Compound & Space group & Case & Theory & Mean atomic volume [Å^3/atom] & measured \\
\hline
rhombohedral Ti$_5$Ge$_2$N$_8$ & R$\bar{3}$m & - & r2SCAN & 10.4 & - \\
orthorhombic Nb$_2$Ge & Fddd & - & r2SCAN & 17.1 & - \\
hexagonal Ta$_2$In$_3$LiO$_6$ & P6$_3$/mcm & - & r2SCAN+rVV10 & 15.0 & - \\
monoclinic Hf$_3$Zn$_3$LuF$_{21}$ & C2/c & - & PBE0 & 17.1 & - \\
trigonal Mo$_3$CsO$_8$ & P$\bar{3}$m1 & - & r2SCAN+U & 19.8 & - \\
trigonal Al$_4$Be$_{16}$Rh$_3$Ru & P3m1 & - & r2SCAN & 9.4 & - \\
BaSiF6 & R-3 & - & r2SCAN & 13.0 & BaSiF6 (R-3m): volume 13.08 Å³/atom (diffraction) \\
monoclinic PdCa$_2$Si & P2$_1$/m & - & r2SCAN & 24.7 & - \\
monoclinic InBeKSiS$_4$ & C2 & - & r2SCAN & 24.6 & - \\
rhombohedral Bi$_3$Pb & R$\bar{3}$m & nonmagnetic calculation & r2SCAN+rVV10 & 34.5 & - \\
CuZnF4 & C2/m & - & r2SCAN+U & 11.5 & - \\
monoclinic yttrium tritelluride & P2$_1$/m & - & r2SCAN+rVV10 & 32.6 & - \\
hexagonal bismuth sulfide & P6$_3$mc & - & r2SCAN+rVV10 & 26.2 & Bi2S3 (Pnma): volume 25.35 Å³/atom (diffraction) \\
trigonal Ru$_2$PbO$_6$ & P$\bar{3}$1m & - & r2SCAN & 13.5 & - \\
cubic Zn$_3$NF$_3$ & Pm$\bar{3}$m & - & r2SCAN & 10.9 & - \\
Zr3ON & R-3 & - & r2SCAN & 14.4 & - \\
luzonite-type Ga$_3$InN$_4$ & - & - & r2SCAN & 12.4 & - \\
hexagonal Al$_4$BeB$_7$ & P$\bar{6}$m2 & - & r2SCAN & 8.7 & - \\
CoTi3I2 & P63mc & - & r2SCAN & 23.8 & - \\
Bi3Co2NbO9 & P21/c & - & r2SCAN+U & 12.8 & - \\
monoclinic IrOs$_2$Re$_4$ & P2$_1$/m & - & r2SCAN & 14.4 & - \\
orthorhombic IrLaTe & Pnma & - & r2SCAN & 24.8 & - \\
cubic Al$_4$Be$_{17}$Co$_3$ & P$\bar{4}$3m & - & r2SCAN & 8.9 & - \\
orthorhombic Sn$_2$Zr$_{11}$Te$_3$ & F222 & - & r2SCAN+rVV10 & 22.3 & - \\
hexagonal AlGaTm & P$\bar{6}$m2 & - & PBEsol & 19.1 & - \\
BeGa2O4 & Pnma & - & HSEsol & 10.8 & - \\
Mg3HgTe4 & I-42m & - & r2SCAN+rVV10 & 33.7 & - \\
hexagonal MoTe & P6$_3$/m & - & r2SCAN+rVV10 & 27.2 & - \\
monoclinic SnSiO$_4$ & P2$_1$ & - & r2SCAN & 11.7 & - \\
tetragonal chromium tantalate & P$\bar{4}$2$_1$m & - & r2SCAN+U & 10.9 & - \\
monoclinic bismuth pyrotitanate & P2$_1$ & - & r2SCAN & 12.8 & - \\
rhombohedral FeCuLa$_2$O$_6$ & R$\bar{3}$ & - & HSE06 & 11.7 & - \\